First-principles data

1. Ca3BN3(110) surface in P4/mmm, #123, d_slab = 7.6 Å: HSE06@PBE calculated E_g (direct) 1.870 eV
2. Ba2LaTaO6 in C2/m, (010) surface, 9.1 Å film: HSE06@PBE calculated VBM–CBM gap 3.59 eV
3. Pb3SSeTe in Imm2, #44: DFT-PBE lattice parameter a 4.407 Å, cell parameter along the b axis 6.295 Å, c 13.29 Å, mass density 7.747 g/cm^3, average nearest-neighbour interatomic distance 3.037 Å, minimum interatomic distance 2.978 Å
4. WMoGeSi3 in P4mm, neutral W-on-Ge antisite, 24-atom cell: DFT-PBE average outward displacement of the defect's nearest neighbors -0.002 Å, maximum atomic displacement in the host lattice 0.029 Å
5. γ-CuTi-type TiAg: DFT-PBE lattice parameter a 2.914 Å, c 8.220 Å, mass density 7.407 g/cm^3, average nearest-neighbour interatomic distance 2.854 Å, minimum interatomic distance 2.793 Å [experimental value: a = 4.11 Å (tP4)]
6. Ni in Fm-3m, (111) surface, 4.0 Å film: WC total magnetic moment per atom 0.72 μ_B/atom
7. AgAl6 in C2/m, #12, neutral vacant Al site (next to 3 Ag and 9 Al), simulation box of 28 atoms: DFT-PBEsol density of states N(E) averaged over approximately E_F ± 0.4 eV 0.424 states/eV per atom
8. silica(110) surface in I-4, #82, d_slab = 6.3 Å: DFT-PBE E_surf 1.57 J m-2 [experimental value: SiO2 (phase not stated): mean surface energy 0.287 J/m² (surface free energy in vacuo)]
9. Zr3S2Se2Te2 in C2, #5: r2SCAN+D3(BJ) average distance from Zr to its 6 nearest neighbors 2.720 Å
10. ordered Ga0.25Al0.75, (100)-oriented film, roughly 13 Å in thickness, a {211} face of the cubic parent, outermost gallium substituted with indium: vdW-DF-cx density of states N(E) averaged over approximately E_F ± 0.2 eV 0.423 states/eV per atom
11. HfZr4N5 in R-3m, B substituting for N (site 3 of 3), 5% B: DFT-PBEsol density of states N(E) averaged over approximately E_F ± 0.4 eV 0.308 states/eV per atom
12. Y2GaN3 in R3, #146: DFT-PBE harmonic mean of the directional hole effective masses 0.794 mₑ
13. ordered CdSe0.8Te0.2 in Cm, #8, neutral vacant Se site (site 1 of 4), simulation box of 30 atoms: DFT-HSE06 calculated largest spacing between adjacent energy levels near the Fermi level 1.202 eV, calculated HOMO-LUMO gap 1.202 eV [experimental value: CdSe0.8Te0.2 (alloy, P63mc): band gap 1.56 eV (film, optical absorption)]
14. Si6SnC5 in P31m: DFT-r2SCAN harmonic mean of the directional hole effective masses 0.474 mₑ, highest zone-center phonon frequency of the computed cell 873.7 cm⁻¹, excess enthalpy over a mechanical mixture of P-6m2 SiSn and P-6m2 SiC 233.6 meV/atom
15. Na2LiSbO4 in P-6m2, #187, ε_biaxial = -1%, strain plane (0001) in the ordered-cell basis: DFT-PBEsol lattice parameter a 3.566 Å, c 9.314 Å
16. Mn2AlAs in P21: SevenNet-0 (machine-learned potential) bulk modulus B_0 107 GPa